{"formula": "Br2Mg", "sg": "I-42d", "xc": "HSE06", "calculated band gap [eV]": 5.5, "measured": "Br2Mg (P-3m1): band gap = 8.2 eV"}
{"formula": "CaLaNiCu", "sg": "Amm2", "case": "-1.5% uniaxial strain along [001]", "xc": "HSEsol", "calculated band gap [eV]": 0.0}
{"formula": "AlMn2Pd9", "sg": "P-3m1", "xc": "r²SCAN+rVV10", "calculated band gap [eV]": 0.0}
{"formula": "Zn4SnGeO8", "sg": "C2/m", "xc": "DD-r²SCANH+SOC", "calculated band gap [eV]": 3.2}
{"formula": "Ga3O6Sc", "sg": "R-3", "xc": "PBE0", "calculated band gap [eV]": 5.1}
{"formula": "CaO6Pd2Ra", "sg": "P3m1", "xc": "LDA", "calculated band gap [eV]": 1.3}
{"formula": "GeNi2Ru2Si3Sr2", "sg": "C2", "case": "(001) plane strained biaxially by +1.5%", "xc": "HSE12s+SOC", "calculated band gap [eV]": 0.0}
{"formula": "PtV7", "sg": "I4/mmm", "xc": "HSE06", "calculated band gap [eV]": 0.0}
{"formula": "Ba2Se3", "sg": "P-1", "xc": "DD-RSH-CAM", "calculated band gap [eV]": 2.3}
{"formula": "BrClN", "sg": "P-1", "case": "(100) plane strained biaxially by +2.4%", "xc": "evGW@r²SCAN", "calculated band gap [eV]": 5.5}
{"formula": "Cl4NaOTa", "sg": "C2", "xc": "HSE06+D3(BJ)", "calculated band gap [eV]": 4.1}
{"formula": "AlBa2O6Ta", "sg": "Fm-3m", "xc": "BLYP", "calculated band gap [eV]": 3.6}
{"formula": "antiperovskite InNSc3", "sg": "Pm-3m", "case": "[110] axis strained by -3.6%, remaining dimensions unchanged", "xc": "HSE06", "calculated band gap [eV]": 0.0}
{"formula": "Cd2SbAsBr2", "sg": "Pm", "xc": "MS1", "calculated band gap [eV]": 0.5}
{"formula": "Ba2Cu3AgO4", "sg": "C2/m", "xc": "DD-RSH-CAM+SOC", "calculated band gap [eV]": 3.7}
{"formula": "BiMg2SbSr", "sg": "P3m1", "case": "in the BaMg2SbBi lattice", "xc": "DD-RSH-CAM", "calculated band gap [eV]": 1.3}
{"formula": "RuSi", "sg": "Pnma", "xc": "HISS", "calculated band gap [eV]": 0.0, "measured": "RuSi (P213): band gap = 0.26 eV (electrical transport)"}
{"formula": "AlBCu2Se4", "sg": "I-4", "xc": "rVV10+U", "calculated band gap [eV]": 1.4}
{"formula": "HMgPRa", "sg": "P3m1", "case": "(0001) plane strained biaxially by +0.5%", "xc": "r²SCAN+D3(BJ)", "calculated band gap [eV]": 2.4}
{"formula": "AgO3Ta", "sg": "C2/m", "case": "(010) plane strained biaxially by -0.8%", "xc": "HISS", "calculated band gap [eV]": 4.0}
{"formula": "SiZn", "sg": "R-3m", "case": "in the ZnAl lattice", "xc": "r²SCAN+D3(BJ)-ATM", "calculated band gap [eV]": 0.0}
{"formula": "Na2CdSnCl6", "sg": "R3", "xc": "HSE06", "calculated band gap [eV]": 3.7}
{"formula": "GdH6Rh", "sg": "R-3m", "xc": "HSE06", "calculated band gap [eV]": 1.8}
{"formula": "O4Os", "sg": "I-42m", "case": "under an applied pressure of 4 GPa", "xc": "LDA", "calculated band gap [eV]": 2.8}